Computed values

1. B4N3P (Cm): PET-OMat-S (machine-learned potential) formation energy -0.58 eV/atom
2. Nb: GFN1-xTB (tight binding) bulk modulus 101 GPa [lab value: bulk modulus 169 GPa (298 K, isothermal, ultrasonic)]
3. tetragonal MnFeNi6 (P4/mmm), under biaxial strain of +2.4% in the (110) plane: DFT-PBEsol magnetic moment 1.21 μB/atom
4. hexagonal CaGa2P2 (P6_3/mmc), +2.4% equibiaxial strain in (0001), other strain components zero: DFT-PBE lowest optical phonon at the zone centre (negative if imaginary) 55.94 cm⁻¹
5. RuNiGe2 (P21), -1.5% biaxial strain in the (010) plane: AM05 (remark: doubtful) density of states within about 0.2 eV of the Fermi level 0.196 states/eV per atom
6. rhombohedral Sn3PtS8 (R-3m), under biaxial strain of +0.8% in the (0001) plane: DFT-PBEsol lowest optical phonon at the zone centre (negative if imaginary) 65.24 cm⁻¹
7. tetragonal GdCo2Ge2 (I4/mmm): DFT-PBE density of states within about 0.2 eV of the Fermi level 0.737 states/eV per atom, spin polarisation near the Fermi level 8.14 %, largest spin moment on one atom 6.788 μB
8. GaTe, sheet: SCAN ionization potential 5.47 eV
9. monoclinic Cr3CoAg3O8 (C2/m): DFT-r2SCAN magnetic moment 0.13 μB/atom
10. high-temperature clinoenstatite (MgSiO3) (C2/c), +1.5% biaxial strain in the (001) plane: PET-MAD-S 1.6 (machine-learned potential) volume 11.0 Å³/atom [lab value: unstrained MgSiO3 (Pbca): volume 10.41 Å³/atom (diffraction)]
11. trigonal ordered Mg0.5Zn0.5O (P3m1): DFT (LDA) (remark: doubtful: it includes the strain energy of another functional's geometry) formation energy -2.18 eV/atom
12. monoclinic Sb6S2Se3Te4 (Cm): DFT-HSE06 (remark: doubtful: the gap is so narrow that the bands may be crossed or inverted) calculated smallest direct gap 0.033 eV
13. PbO, sheet: HSE06@PBE calculated smallest direct gap 3.545 eV
14. monoclinic MgCdZn4O6 (P2/m), under biaxial strain of -1.6% in the (001) plane: DFT-PBE volume 10.4 Å³/atom
15. tetragonal PtNi3Al4 (P4/mmm): DFT (LDA) volume 12.0 Å³/atom
16. h-BN, uniaxial strain ε = +1.5% along [1-100]: rVV10 energy relative to the unstrained cell 5.102 meV/atom, uniaxial stress, positive in tension 11.96 GPa